Calculated properties

Formula; Symmetry; System; Method; Remark; Result; measured
SnGe; R-3m; (0001) surface, 7.1 Å film, hydrogen-capped; rVV10; doubtful: the gap is so narrow that the bands may be crossed or inverted; computed minimum direct energy gap 0.050 eV; -
NaScHgCd(1 1 0) surface; P4mm, #99; 7.4 Å thick; PBEsol; -; "mean nearest-neighbor separation 2.945 angstrom; vertical distance between the film's topmost and bottommost nuclei 5.796 angstrom; shortest interatomic distance d_min 2.833 angstrom"; -
tetragonal YBa₂Cu₃O₆; P4/mmm, #123; -; PW91; -; computed energy band gap 0.00 eV; optical gap 1.5 eV (single crystal, 300 K, approximate absorption edge, reflectance-derived optical conductivity)
Cu₃Al(1 0 0) surface; Pmmn, #59; 6.3 Å thick; PBEsol; -; electronic density of states near the Fermi level (within about 0.2 eV) 0.419 states/eV per atom; -
TaNbAsP; Imm2, #44; neutral arsenic-on-phosphorus antisite, 36-atom supercell; PBE; -; electronic density of states near the Fermi level (within about 0.4 eV) 0.234 states/eV per atom; -
GeSb₂SeTe₃; -; 2D form; PBEsol; doubtful; ionization energy 5.83 eV; -
H₂CrO₂; Cmc2₁, #36; 2D form, 2L; HSEsol; not the ground state; largest local magnetic moment (spin contribution) 3.055 μ_B; -
TlGaSe₂; I4/mcm, #140; -; HSE06@PBE; -; computed energy band gap 1.02 eV; TlGaSe2 (C2/c): band gap 1.93 eV
tetragonal ZrO₂(1 0 0) surface; -; 10.8 Å thick; PBE; -; E_vac − E_CBM 2.27 eV; ZrO2 (phase not stated): electron affinity 2.4 eV
RbO; Immm; -; r2SCAN; -; electron effective mass 0.68 m₀; -
Mn₂V₂O₇(1 1 0) surface; C2/m, #12; 15.0 Å thick; PBE+U; doubtful: it includes the strain energy of another functional's geometry; surface formation energy 0.43 J/m^2; -
ordered NbAs₀.₂₅P₀.₇₅; Cm, #8; -; PBEsol; -; computed energy band gap 0.00 eV; -
CdZnSeTe(112̄0) surface; R3m, #160; 10.9 Å thick; PBE; -; "mean nearest-neighbor separation 2.548 angstrom; vertical distance between the film's topmost and bottommost nuclei 9.132 angstrom; shortest interatomic distance d_min 2.406 angstrom"; -
CdBe₄S₃Se₂; R3m, #160; neutral selenium-on-sulfur antisite (site 1 of 3), supercell size: 40 atoms, reference: pure elements; r2SCAN+D3(BJ)-ATM; -; E_f 0.54 eV; -
Li2Zn2AsP; P-4m2; -; PET-OMat-S (machine-learned potential); -; V/N 16.8 Å³/atom; -
Rb₂HfF₆; P3̄m1, #164; -; vdW-DF-C09; -; V/N 16.2 Å³/atom; volume 17.43 Å³/atom (diffraction)
TaMoS₃Se; P3m1, #156; phosphorus at the sulfur position (site 3 of 3), 1 in every 12 substituted; vdW-DF2; -; electronic density of states near the Fermi level (within about 0.4 eV) 0.373 states/eV per atom; -
Hf₃Ge₂(1 0 0) surface; P4/mbm, #127; 7.1 Å thick; PET-OMat-S (machine-learned potential); -; surface formation energy 2.07 J/m^2; -
Al₃PAs₂; P3m1, #156; -; SevenNet-l3i5 (machine-learned potential); -; enthalpy of formation -0.55 eV atom⁻¹; -
monoclinic NaOH; P21/m; (010) surface, 8.4 Å film; r2SCAN; -; E_vac − E_CBM 1.19 eV; -
ZnSnBr₆; -; 2D form; PBE; -; ionization energy 7.17 eV; -
Hf4CN3; Pm-3m; -; MS2; doubtful; enthalpy of mixing ΔH_mix from the Fm3̄m end members HfC and HfN -45.33 meV/atom; -
BP; P6₃/mmc, #194; 2D form, 3L; LDA; -; E_vac − E_CBM 5.29 eV; -
ZnGeN₂; R3̄m, #166; neutral germanium-on-zinc antisite, 28-atom supercell; PBE; -; "average outward displacement of the defect's nearest neighbors 0.014 angstrom; largest displacement magnitude among host-lattice atoms 0.034 angstrom"; -
YSc₂AlN₄; R3m, #160; neutral vacancy on the scandium sublattice (site 2 of 2), 32-atom supercell; PBEsol; doubtful: the moment doesn't fit the electron count, so bands are partly filled on this k-mesh; "computed width of the largest electronic gap close to EF 0.311 eV; computed energy gap between occupied and unoccupied states 0.000 eV"; -
Na₂CuP; Cmcm, #63; -; AM05; -; "computed width of the largest electronic gap close to EF 0.579 eV; computed energy gap between occupied and unoccupied states 0.579 eV"; -
BaZrAl₄Ge₄; P2/m, #10; -; vdW-DF-C09; -; V/N 21.6 Å³/atom; -
BiSbSe₃; R3m, #160; -; PBE+D3(BJ); -; V/N 27.1 Å³/atom; -
RuIrNiSi6; Imm2; (100) surface, 7.8 Å film; PBEsol; -; electronic density of states near the Fermi level (within about 0.2 eV) 0.377 states/eV per atom; -
Cs₂FeCdC₆N₆; Fm3̄m, #225; neutral vacancy on the cesium sublattice, supercell size: 32 atoms, reference: pure elements; PBE; -; E_f 3.87 eV; -
NbW4; R-3m; -; MACE-MPA-0 (machine-learned potential); -; B0 343 GPa; -
ordered In₀.₅Ga₀.₅Te; -; mercury at the gallium position in a sheet, 1 in every 9 substituted; HSE06; -; ionization energy 5.48 eV; -